With DFT-PBEsol, we obtain for Mg2ZnS2Se in No. 36 a CBM effective mass of 0.21 m₀.
With DFT-PBEsol, we obtain for LiAg2TaSe4 in I-4 (-1.5% uniaxial strain along [100]) (remark: doubtful) a CBM effective mass of 0.76 m₀.
With DFT (r2SCAN), we obtain for BaSrHf2O6 in No. 123 a CBM effective mass of 0.48 m₀.
With DFT (r2SCAN), we obtain for AgGaSO in P1 (P1 order with 60% unlike pairs) a CBM effective mass of 0.20 m₀.
Calculations on AlBiSe in No. 62 with WC yield a CBM effective mass of 0.38 m₀.
Experiment gives unstrained Bi2O2Se (I4/mmm) an electron mass of 0.13 m_e (in the basal plane, Shubnikov-de Haas oscillations). With DFT (r2SCAN), we obtain for Bi2O2Se in I4/mmm (-2.4% uniaxial strain along [100], other dimensions held) a CBM effective mass of 0.19 m₀.
Calculations on GeS2 in I-42d (+1% biaxial strain in the (100) plane) with hybrid DFT (HSE06) (remark: doubtful) yield a CBM effective mass of 0.73 m₀.
With DFT (r2SCAN), we obtain for CO2 in No. 62 (under an applied pressure of 2 GPa) a CBM effective mass of 0.79 m₀.
With rVV10, we obtain for CSe2 in No. 136 (remark: doubtful) a CBM effective mass of 0.82 m₀.
With DFT-PBEsol, we obtain for Ga2S2Te in No. 109 (+1% axial strain in the [100] direction) (remark: doubtful) a CBM effective mass of 0.38 m₀.
Calculations on As2S2Se in No. 166 ((0001) biaxial strain, ε = +1.5%) with DFT (LDA) yield a CBM effective mass of 0.16 m₀.
Calculations on Al3NO7 in No. 160 with PBEsol+D3(BJ) (remark: doubtful) yield a CBM effective mass of 6.44 m₀.
With DFT-PBEsol, we obtain for wurtzite LiBr in P63mc (at 3 GPa) a CBM effective mass of 0.39 m₀.
With DFT (r2SCAN), we obtain for Sc2In2Al3N7 in No. 8 (-2.4% axial strain in the [010] direction) a CBM effective mass of 0.87 m₀.
With DFT-PBEsol, we obtain for CsSe3 in No. 2 (+2.4% axial strain in the [001] direction) a CBM effective mass of 0.82 m₀.
Calculations on InAl3STe5 in No. 8 (under an applied pressure of 4.5 GPa) with r²SCAN+rVV10 (remark: doubtful: the result may have an error that comes from the set-up or the analysis) yield a CBM effective mass of 0.25 m₀.